compound	space group	case	theory	remark	result	measured
TaAgAl	Imma	-	DFT-HSE06	without LO-TO splitting	highest zone-center phonon frequency 466 cm⁻¹	-
α-GeTe	R3m	+3% uniaxial strain along [11-20]	MS0	-	volume 26.6 Å³ per atom	unstrained GeTe (Fm-3m): volume 26.81 Å³/atom (diffraction)
Al4P2AsSb	Amm2	+1.5% biaxial strain in the (001) plane	DFT-HSE06	-	computed band gap 1.26 eV	-
Mg3AuN (magnesium gold nitride)	Pm-3m	-	TM	-	formation energy -0.56 eV per atom	-
Ni-Zn compound NiZn3	I4/mmm	-	DFT (LDA)	-	density of states within about 0.2 eV of the Fermi level 0.277 states/eV per atom; mean Fermi velocity 8.002 10⁵ m/s	-
SnGe3Se4	Pm	-	rVV10	-	mean electron effective mass 0.32 electron masses	-
GaAl3P3Sb	Cm	uniaxial strain ε = -1% along [010]	DFT-HSE06	-	volume 22.4 Å³ per atom	-
Li3Sb	Fm-3m	+1% biaxial strain in the (001) plane	evGW0@PBEsol	-	computed band gap 1.28 eV	unstrained Li3Sb (β, Fm-3m): band gap 1.25 eV